DFT results

W5SiB2 (space group I4/mcm) was studied in DFT (r2SCAN), where its volume per atom equals 12.6 Å^3/atom. orthorhombic sodium palladium sulfide Na₂PdS₂ (space group Cmc2₁, #36) was studied in DFT (r2SCAN), where its volume per atom equals 19.9 Å^3/atom. Within HSE06+D3, cubic Ga₂SiF₆ (space group Fm3̄m, #225) is found to have a volume per atom of 14.7 Å^3/atom. Within DFT (r2SCAN), tetragonal lithium calcium tin sulfide Li₂CaSnS₄ (space group I4̄2m, #121) is found to have a volume per atom of 21.5 Å^3/atom. orthorhombic CaCu₂CdZn₂ intermetallic (space group Cmmm, #65) was studied in DFT (r2SCAN), where its volume per atom equals 17.4 Å^3/atom. Within DFT (PBEsol), LiAlSiS4 (space group I-4) is found to have a volume per atom of 20.3 Å^3/atom. tetragonal vanadium iridium boride V₂IrB₂ (space group P4/mbm, #127) was studied in DFT (PBEsol), where its volume per atom equals 10.1 Å^3/atom. monoclinic AlSeCl (space group P2₁/m, #11) was studied in r²SCAN+rVV10, where its volume per atom equals 26.3 Å^3/atom. Within DFT (r2SCAN), rhombohedral Rb₆TlPb₈ intermetallic (space group R3̄, #148) is found to have a volume per atom of 46.2 Å^3/atom. defect chalcopyrite ZnGa2Te4 (space group I-4) was studied in r²SCAN+rVV10, where its volume per atom equals 30.1 Å^3/atom. chalcopyrite CdSiAs₂ was studied in r²SCAN+rVV10, where its volume per atom equals 23.7 Å^3/atom. Ba2Cd3P (space group P-3m1) was studied in DFT (r2SCAN), where its volume per atom equals 34.2 Å^3/atom. Within hybrid DFT (HSE06), cubic antiperovskite Sr₃BiN is found to have a volume per atom of 28.4 Å^3/atom. Within r²SCAN+rVV10, hexagonal potassium molybdenum hydride K₃MoH₉ (space group P6₃/mmc, #194) is found to have a volume per atom of 13.7 Å^3/atom. triclinic silver tungsten oxide Ag₂W₂O₇ (space group P1̄, #2) was studied in DFT (r2SCAN), where its volume per atom equals 13.5 Å^3/atom. In experiments on it, the volume is 13.88 Å³/atom (diffraction). PbSiO4 (space group I41/amd) was studied in hybrid DFT (HSE06), where its volume per atom equals 11.5 Å^3/atom. Within r²SCAN+U, triclinic Sr₂CoSbO₆ (space group P1̄, #2) is found to have a volume per atom of 12.4 Å^3/atom. monoclinic ScCN₂H(CN₂) (space group Cm, #8) was studied in DFT (r2SCAN), where its volume per atom equals 12.2 Å^3/atom. monoclinic NbO₂(ClO₂) (space group Pc, #7) was studied in r²SCAN+rVV10, where its volume per atom equals 14.4 Å^3/atom. RbLuHfO4 (space group P2/m) was studied in DFT (r2SCAN), where its volume per atom equals 17.9 Å^3/atom. hexagonal Zr₃Mo₃GeP₂ (space group P6̄2m, #189) was studied in DFT (r2SCAN), where its volume per atom equals 16.5 Å^3/atom. tetragonal CaZn₂Al₂ intermetallic (space group I4/mmm, #139) was studied in r²SCAN+rVV10, where its volume per atom equals 18.8 Å^3/atom. Within DFT (r2SCAN), cubic Nb₆AuAl intermetallic (space group Pm3̄, #200) is found to have a volume per atom of 17.6 Å^3/atom. Lu₂SnC MAX phase was studied in r²SCAN+rVV10, where its volume per atom equals 20.2 Å^3/atom.